| Formula | Space group | Case | Functional | Remark | Result | experimental value |
|---|---|---|---|---|---|---|
| double perovskite Ba2YNbO6 | - | - | r2SCAN meta-GGA | - | lattice parameter a 8.459 angstrom; mass density 6.063 g/cm3; average nearest-neighbor distance ⟨dNN⟩ 2.219 angstrom; minimum distance from Ba to its nearest neighbors 2.993 angstrom; maximum distance from Ba to its first-shell neighbors 2.993 angstrom | a = 8.441 Å (X-ray powder diffraction), density = 6.11 g/cm³ |
| Zn3P2O8 | C2/c | +2.4% uniaxial strain along [010] | GLLB-SC | - | calculated band gap Eg 6.3 eV | - |
| NiPd | P-6m2 | - | revPBE | doubtful | average electron speed at the Fermi level 2.023 10⁵ m/s | - |
| InGaAs2 | R-3m | - | DFT-LDA | - | cell volume per atom 20 Å^3/atom | - |
| TiCoCuAl | P4mm | uniaxial [100] strain of -0.5% | PET-OMAD-S (machine-learned potential) | - | cell volume per atom 13 Å^3/atom | - |
| BaPtPb | P-6m2 | - | LAK | doubtful: it includes the strain energy of another functional's geometry | heat of formation -0.7 eV atom⁻¹ | - |
| NbZn2 | Fd-3m | - | MS2 | doubtful | DOS within ~0.2 eV of EF 0.349 states/eV per atom | - |
| FePtNi6 | P4/mmm | - | SevenNet-l3i5 (machine-learned potential) | without LO-TO splitting | highest-frequency Γ mode without LO–TO splitting 277 cm-1 | - |
| SrHgPBr | Pmm2 | uniaxial [010] strain of +2% | revPBE+D3(BJ) | - | cell volume per atom 29 Å^3/atom | - |
| NbWTe4 | P-6m2 | - | rVV10 | - | C33 47.05 GPa; C44 14.52 GPa | - |
| TiV2NbO8 | Pm | uniaxial [001] strain of -3% | DFT (PBEsol) | - | DOS within ~0.4 eV of EF 0.333 states/eV per atom; spin polarisation in the vicinity of the Fermi level 47.28 %; largest local spin magnetic moment μ_spin 0.912 μB; strain energy per atom 1.975 meV atom⁻¹; stress along the uniaxial loading direction (positive for tension) -1.114 GPa | - |
| PbCd5Se6 | P3m1 | +2.4% biaxial strain in the (0001) plane | HSE06@PBE | - | calculated lowest direct band-gap energy E_dir 1.550 eV | - |
| rutile MoO2 | - | - | r2SCAN meta-GGA | without LO-TO splitting | highest-frequency Γ mode without LO–TO splitting 605 cm-1 | MoO2 (monoclinic, P21/c): highest zone-centre phonon = 740 cm⁻¹ (film, Raman spectroscopy) |
| Si5CGe4 | R3m | - | rev-vdW-DF2 | - | calculated band gap Eg 0.0 eV | - |
| L21 VFe2Al | - | (110) plane strained biaxially by -1% | SevenNet-l3i5 (machine-learned potential) | - | lowest zone-center optical phonon frequency (negative if imaginary) 205.1 cm-1 | - |
| Li4Cl3Br | C2/m | (010) plane strained biaxially by +1.2% | PBE0@PBE | - | calculated band gap Eg 7.4 eV | - |
| IrCu5Al6 | Pmmm | - | DFT (PBEsol) | - | heat of formation -0.3 eV atom⁻¹ | - |
| In5N3As2 | I-4m2 | - | DFT (PBE) | - | cell volume per atom 21 Å^3/atom | - |
| Ta3Nb2C5 | R-3m | uniaxial [11-20] strain of +1% | RPBE | - | DOS within ~0.2 eV of EF 0.330 states/eV per atom | - |
| rock-salt NbC | Fm-3m | P = 3 GPa | DFT (PBEsol) | - | calculated band gap Eg 0.0 eV | NbC (Fm-3m) at ambient pressure: band gap = 0 eV (a metal, no gap) |
| ScCu2GaO4 | P-3m1 | +1.6% strain along [0001], no Poisson relaxation | DFT (PBEsol) | without LO-TO splitting | highest-frequency Γ mode without LO–TO splitting 709 cm-1 | - |
| InAl5As6 | P3m1 | - | DFT (PBEsol) | - | heat of formation -0.4 eV atom⁻¹ | - |
| SrZrN2 | R-3m | - | BLYP | - | cell volume per atom 15 Å^3/atom | - |
| W3TiS2Se6 | Pm | - | PET-OMat-S (machine-learned potential) | doubtful: it includes the strain energy of another functional's geometry | heat of formation -0.7 eV atom⁻¹ | - |
| LiZr2S4 | C2/m | (100) plane strained biaxially by -1.2% | PET-OMat-S (machine-learned potential) | - | cell volume per atom 20 Å^3/atom | - |
| wurtzite ZnSe | P63mc | +3% biaxial strain in the (0001) plane | DFT (PBEsol) | without LO-TO splitting | highest-frequency Γ mode without LO–TO splitting 210 cm-1 | unstrained ZnSe (zincblende, F-43m): highest zone-centre phonon = 207 cm⁻¹ (Raman scattering) |
| PbMgFeH6 | F-43m | - | DFT (PBE) | - | average electron effective mass 0.79 m_0 | - |
| Zr2AlN MAX phase | - | (0001) plane strained biaxially by -2% | PET-MAD-S 1.6 (machine-learned potential) | - | cell volume per atom 16 Å^3/atom | - |
| MoW3 | Fm-3m | - | EAM (force field) | - | cell volume per atom 16 Å^3/atom | - |
| Sr2NbRuO6 | C2/m | - | MACE-MPA-0 (machine-learned potential) | - | shear modulus (VRH average) 46.77 GPa; VRH Young's modulus 127.3 GPa; VRH Poisson's ratio 0.361; longitudinal acoustic velocity (polycrystalline average) 6.033 km/s; polycrystalline transverse sound velocity 2.812 km/s; Debye temperature derived from elastic moduli 400.3 K | - |
| Cs4SnTeS3 | Cm | Cm ordered phase, 50% dissimilar pairs | DFT (PBEsol) | - | relative energy E_rel (reference: R3m ordering) 0.002 meV atom⁻¹ | - |
| TaNbO5 | Cm | - | GLLB-SC | - | calculated band gap Eg 5.2 eV | - |